As measured, CaMg2Sb2 (P-3m1) has a volume of 28.51 Å³/atom (diffraction). When CaMg2Sb2 (P-3m1) is calculated with DFT (PBEsol), the atomic volume is 27.9 Å3/atom.

We ran WC on potassium calcium bromide (Cmcm) (-2.25% biaxial strain parallel to (001)) and found that its atomic volume is 30.7 Å3/atom.

When Ga3VO7 (R3m) (+2% biaxial strain in the (11-20) plane) is calculated with r2SCAN+rVV10, the atomic volume is 12.0 Å3/atom.

When ordered Rb0.25K0.5Na0.25Br (P2/m) is calculated with r2SCAN+D3(BJ)-ATM, the atomic volume is 34.4 Å3/atom.

We ran r2SCAN+D3(BJ) on F7KLuY (Amm2) and found that its atomic volume is 16.3 Å3/atom.

When unstrained Y2O3 (Ia-3) is measured, the volume is 14.89 Å³/atom (diffraction). We ran DFT (PBEsol) on A-type yttrium sesquioxide (P-3m1) (+0.8% biaxial strain parallel to (0001)) and found that its atomic volume is 13.3 Å3/atom.

When Au3Sc4Tl (R-3m) (at 3 gigapascals) is calculated with vdW-DF3-opt2, the atomic volume is 19.4 Å3/atom.

As measured, unstrained Li2O (Fm-3m) has a volume of 8.23 Å³/atom (diffraction). We ran r2SCAN+D3(BJ)-ATM on anticotunnite dilithium oxide (+1.2% biaxial strain parallel to (001)) and found that its atomic volume is 7.5 Å3/atom.

We ran DFT (PBEsol) on CsCl-type CaPd (Pm-3m) and found that its atomic volume is 20.9 Å3/atom.

We ran MACE-MPA-0 (machine-learned potential) on AgBaO2 (P4/mmm) and found that its atomic volume is 17.6 Å3/atom.

We ran DFT (PBEsol) on Co2LaSi2Zr (P-3m1) and found that its atomic volume is 17.2 Å3/atom.

We ran PET-MAD-S 1.6 (machine-learned potential) on Al4As3GaN2 (R3m) (+0.75% biaxial strain parallel to (0001)) and found that its atomic volume is 17.6 Å3/atom.